Calculated properties

C49 TiSi2 was studied in DFT (LDA), where its mean atomic volume equals 13.6 Å³ per atom. Experiment gives TiSi2 (Fddd) a volume of 14.14 Å³/atom (diffraction).

Within GFN1-xTB (tight binding), B2NP (space group P-4m2, tetragonal) (+3% uniaxial strain along [001]) is found to have a mean atomic volume of 9.0 Å³ per atom.

zinc blende AlAs (-3% uniaxial strain along [111]) was studied in DFT (PBEsol), where its mean atomic volume equals 22.5 Å³ per atom. Experimentally, unstrained AlAs (F-43m) has a volume of 22.67 Å³/atom (diffraction).

NaNCO (space group R3m, rhombohedral) was studied in DFT (PBEsol), where its mean atomic volume equals 14.2 Å³ per atom. As measured, it has a volume of 13.93 Å³/atom (diffraction).

zinc blende BP (space group F-43m, cubic) (at 10 GPa) was studied in DFT (PBEsol), where its mean atomic volume equals 10.9 Å³ per atom. Experiment gives BP (F-43m) at ambient pressure a volume of 11.68 Å³/atom (diffraction).

half-Heusler LiCdP (space group F-43m, cubic) was studied in PET-OMat-S+D3(BJ) (machine-learned potential), where its mean atomic volume equals 18.2 Å³ per atom.

hcp Re (space group P6_3/mmc, hexagonal) (-1.2% biaxial strain in the (0001) plane) was studied in DFT (PBE), where its mean atomic volume equals 14.7 Å³ per atom. In the lab, unstrained Re (P63/mmc) shows a volume of 14.71 Å³/atom (diffraction).

L10 CuPd was studied in DFT (PBEsol), where its mean atomic volume equals 13.0 Å³ per atom. When CuPd (Pm-3m) is measured, the volume is 13.34 Å³/atom (diffraction).

Hf2Pd (space group I4/mmm) (-0.5% biaxial strain in the (001) plane) was studied in DFT (PBEsol), where its mean atomic volume equals 18.8 Å³ per atom. Experiment gives unstrained Hf2Pd (I4/mmm) a volume of 19.48 Å³/atom (diffraction).

Within DFT (PBEsol), 3C-SiC (space group F-43m) (-1.2% uniaxial strain along [110]) is found to have a mean atomic volume of 10.3 Å³ per atom. When unstrained SiC (F-43m) is measured, the volume is 10.35 Å³/atom (diffraction).

AlBPSb (space group P3m1, trigonal) (+1.6% uniaxial strain along [0001]) was studied in MACE-MPA-0 (machine-learned potential), where its mean atomic volume equals 20.4 Å³ per atom.

TiTaNbC3 (titanium tantalum niobium carbide) (space group I4mm, tetragonal) was studied in DFT (PBEsol), where its mean atomic volume equals 10.7 Å³ per atom.

B2AsSb (space group P-4m2, tetragonal) (+3% biaxial strain in the (100) plane) was studied in PET-OMat-S (machine-learned potential), where its mean atomic volume equals 17.0 Å³ per atom.

Within DFT (PBEsol), zinc blende CdSe is found to have a mean atomic volume of 28.2 Å³ per atom. Experimentally, CdSe (P63mc) has a volume of 28.05 Å³/atom (diffraction).

AlB2-type HfB2 (space group P6/mmm, hexagonal) was studied in DFT (r2SCAN), where its mean atomic volume equals 9.9 Å³ per atom. Measurements on it find a volume of 9.90 Å³/atom (diffraction).

Within optB88-vdW, CaF2-type CoSi2 (-2% uniaxial strain along [001]) is found to have a mean atomic volume of 12.9 Å³ per atom. Measurements on unstrained CoSi2 (Fm-3m) find a volume of 12.87 Å³/atom (diffraction).

Within DFT (PBEsol), zinc blende HgTe is found to have a mean atomic volume of 34.6 Å³ per atom. Experimentally, it has a volume of 33.50 Å³/atom (diffraction).

Sn3SiO8 (space group Immm) was studied in rigid-ion Morse (force field), where its mean atomic volume equals 11.1 Å³ per atom.

Within PET-OMAD-S (machine-learned potential), rock salt RbCl is found to have a mean atomic volume of 35.0 Å³ per atom. In experiments on it, the volume is 35.60 Å³/atom (diffraction).

Within GFN1-xTB (tight binding), TiS2 (titanium sulfide) (space group I4_1/amd, tetragonal) (remark: doubtful: it relaxed to a cell whose proportions differ from the given one's by over 8%) is found to have a mean atomic volume of 19.9 Å³ per atom. Experiment gives TiS2 (C2/m) a volume of 39.12 Å³/atom (diffraction).

Within BKS (force field), stishovite (SiO2) (space group P4_2/mnm, tetragonal) (-2% uniaxial strain along [110]) is found to have a mean atomic volume of 7.5 Å³ per atom. In the lab, unstrained SiO2 (P42/mnm) shows a volume of 7.75 Å³/atom (diffraction).

intermetallic BaSr3 (space group Fm-3m, cubic) was studied in DFT (PBEsol), where its mean atomic volume equals 53.0 Å³ per atom.

Within SevenNet-0 (machine-learned potential), YTlSe2 (yttrium thallium selenide) (space group R-3m, rhombohedral) is found to have a mean atomic volume of 29.6 Å³ per atom.

Within SevenNet-l3i5 (machine-learned potential), ε-TaN (space group P-62m, hexagonal) (at 9 GPa) is found to have a mean atomic volume of 11.2 Å³ per atom. Measurements on TaN (P-62m) at ambient pressure find a volume of 11.34 Å³/atom (diffraction).